[DFT (PBE)] cubic Cs2NaAlF6 (Fm-3m): bulk modulus = 36 GPa
[r²SCAN+U] tetragonal O6 Pb2 V1 Zr1 (I4mm): bulk modulus = 75 GPa
[DFT (PBE)] NiPt4Ga3 (Pbam): bulk modulus = 181 GPa
[DFT (r2SCAN)] NiAl3 (Pnma): bulk modulus = 126 GPa
[r²SCAN+rVV10] AgInTe2 (P-4m2): bulk modulus = 45 GPa [experimental value: AgInTe2 (I-42d): bulk modulus 34.01 GPa (powder)]
[DFT (PBE)] DyRuB2 (Pnma): bulk modulus = 186 GPa
[r²SCAN+rVV10] trigonal As2 O6 Pb1 (P-31m): bulk modulus = 134 GPa
[DFT (r2SCAN)] NbRu3B (Pm-3m), no spin: bulk modulus = 284 GPa
[r²SCAN+rVV10] cubic Na3PSe4 (I-43m): bulk modulus = 25 GPa
[DFT (r2SCAN)] tetragonal La1 Ni1 Si3 (I4mm): bulk modulus = 115 GPa
[DFT (r2SCAN)] L10 TiGa (P4/mmm): bulk modulus = 128 GPa
[DFT (r2SCAN)] tetragonal Ge2 Ir2 Sr1 (I4/mmm): bulk modulus = 105 GPa
[DFT (r2SCAN)] monoclinic Li2 O3 Si1 (C2/m): bulk modulus = 151 GPa
[DFT (r2SCAN)] tetragonal Ba1 O6 Pb1 Ti2 (I4mm): bulk modulus = 88 GPa
[r²SCAN+rVV10] rhombohedral Na1 S1 Tl1 (R-3m): bulk modulus = 27 GPa
[DFT (r2SCAN)] tetragonal B1 Be1 W1 (P4/nmm): bulk modulus = 272 GPa